At the r2SCAN+D3(BJ) level, Cd6Se5Te in R3 (+1% uniaxial strain along [0001]) shows a hole mass (harmonic mean over directions) of 0.269 m_e.

At the PBEsol level, HfTiSO in P3m1, #156 shows a volume of 13.0 Å³ per atom.

At the r2SCAN level, rutile SnO2 in P42/mnm (+0.75% biaxial strain in the (110) plane) shows a hole mass (harmonic mean over directions) of 1.443 m_e, an energy relative to the unstrained cell of 2.024 meV/atom and a mean in-plane stress, positive in tension of 3.950 GPa.

At the SevenNet-0 (machine-learned potential) level, IrNi2Si6 in P-3m1, #164 (remark: without LO-TO splitting) shows a highest zone-center phonon of 353 cm⁻¹.

According to rev-vdW-DF2, SnZnSe2 in P-6m2, #187 has a formation energy of -0.35 eV per atom.

At the LDA level, MoNi2Al in Fm-3m, #225 shows a density of 8.216 g/cm³, a mean distance to the nearest neighbour of 2.508 Å, a lattice constant a of 5.792 Å and a mean distance from the Ni site to its 8 nearest neighbours of 2.508 Å.

At the PBEsol+D3 level, wurtzite magnesia in P63mc, #186 (at 1.5 GPa) shows an electron effective mass of 0.34 electron masses.

According to rev-vdW-DF2, ferrous sulfide in P4/nmm, #129 has a density of states within about 0.2 eV of the Fermi level of 0.527 states/eV per atom, a mean Fermi velocity of 3.087 10⁵ m/s, a Drude plasma energy (mean over directions) of 3.062 eV, a Drude plasma energy (in the basal plane) of 3.682 eV, a Drude plasma energy (along c) of 1.006 eV and a resistivity times mean free path, ρλ (mean over directions) of 19.17 10⁻¹⁶ Ω m².

At the HSE06@PBE level, W4SeTe7 in P3m1, #156 (-3% uniaxial strain parallel to [1-100]) shows a calculated band gap of 0.94 eV.

At the r2SCAN level, SnReSe4 in P2/m, #10 (remark: doubtful: it includes the strain energy of another functional's geometry) shows a formation energy of -0.24 eV per atom.

At the PBE level, tantalum metal in Im-3m, #229 shows a lattice constant a of 3.321 Å, a density of 16.40 g/cm³, a mean distance to the nearest neighbour of 2.876 Å and a shortest distance from Ta to another atom of 2.876 Å. In the lab, Ta (Im-3m) shows a = 3.31 Å (bcc) and a density of 16.6 g/cm³ (bulk).

At the PBE level, PZT 50/50 in Pmm2, #25 (remark: without LO-TO splitting) shows a highest zone-center phonon of 718 cm⁻¹.

According to PBEsol, Ga3NPAs in P3m1, #156 (+1.2% (11-20) biaxial strain) has a volume of 18.2 Å³ per atom.

According to PBEsol, La2Au4AgAl in R-3m, #166 (in the unit cell of La2Au4AgPb) has a density of states within about 0.2 eV of the Fermi level of 0.571 states/eV per atom.

At the r2SCAN level, a sheet of CuInP2Se6 shows an ionization energy of 5.16 eV.

At the PBE+U level, Rb2AgNiF6 in Fm-3m, #225 shows a largest spin moment on one atom of 1.740 μB.

According to PBE0, TiSiO4 in Pnc2 has a calculated band gap of 4.63 eV.

According to PBE+D3(BJ), Mo2S3Se in P3m1 (+1.2% uniaxial strain along [11-20]) has a calculated smallest direct gap of 1.273 eV.

At the PBEsol level, MgAg6 in I4/mmm, #139 (+1% uniaxial strain parallel to [100]) shows a density of states within about 0.2 eV of the Fermi level of 0.282 states/eV per atom, an energy relative to the unstrained cell of 0.239 meV/atom and a uniaxial stress, positive in tension of 0.390 GPa.

At the PBEsol level, Al2PSb in P-4m2, #115 shows a volume of 24.4 Å³ per atom.

At the PBE level, Au3In2Bi in C2/m, #12 shows a mean distance from the Bi site to its 8 nearest neighbours of 3.034 Å.

At the PET-OMAD-S+D3(BJ) (machine-learned potential) level, tungsten disulphide in P63/mmc, #194 shows a volume of 16.5 Å³ per atom. In experiments on WS2 (P63/mmc), the volume is 17.68 Å³/atom (diffraction).

According to PBE, InGaO3 in R-3, #148 (-1% (0001) biaxial strain) has a volume of 11.4 Å³ per atom. In experiments on unstrained InGaO3 (P63/mmc), the volume is 11.42 Å³/atom (diffraction).

At the r2SCAN level, indium in Pm-3m, #221 shows a density of states within about 0.2 eV of the Fermi level of 0.516 states/eV per atom and a mean Fermi velocity of 14.13 10⁵ m/s.

At the SevenNet-0 (machine-learned potential) level, HfZr3O8 in P-42m, #111 shows a volume of 11.6 Å³ per atom.

According to optB88-vdW, potassium aluminum molybdate in P-3m1, #164 (at 3 GPa) has a volume of 14.8 Å³ per atom.

According to GW (G₀W₀@PBE), wurtzite CdSe in P63mc has a calculated band gap of 1.28 eV. In experiments on CdSe (P63mc), the band gap is 1.7 eV (hexagonal).

At the PBEsol+D3(BJ) level, beta-SbO2 in C2/c (+1.6% uniaxial strain along [001]) shows a calculated band gap of 1.97 eV. In the lab, unstrained SbO2 (phase not stated) shows an optical gap of 2.95 eV (UV spectroscopy).

At the HSEsol level, Ge2N2O in Cmc21, #36 shows a calculated smallest direct gap of 4.079 eV.

According to LDA, Ni5CuSn6 in P-3m1, #164 has a density of 8.960 g/cm³, a mean distance to the nearest neighbour of 2.523 Å, a lattice constant a of 3.919 Å, a lattice constant c of 14.90 Å and a mean distance from the Ni site to its 8 nearest neighbours of 2.550 Å.

At the LDA level, NbV in Pm-3m, #221 shows a density of states within about 0.2 eV of the Fermi level of 1.771 states/eV per atom, a mean Fermi velocity of 4.108 10⁵ m/s, a shear modulus (Hill average) of 13.85 GPa, a Young's modulus (Hill average) of 40.60 GPa, an elastic constant C11 of 285.6 GPa and an elastic constant C12 of 153.9 GPa. In the lab, NbV (alloy, Im-3m) shows a shear modulus of 39.7 GPa (Hill average of constants from in-situ neutron diffraction) and a Young's modulus of 109.7 GPa (Hill average of constants from in-situ neutron diffraction).

At the PBE level, Co3ZnF8 in P2/m (+3% uniaxial strain along [010]) shows a volume of 12.1 Å³ per atom.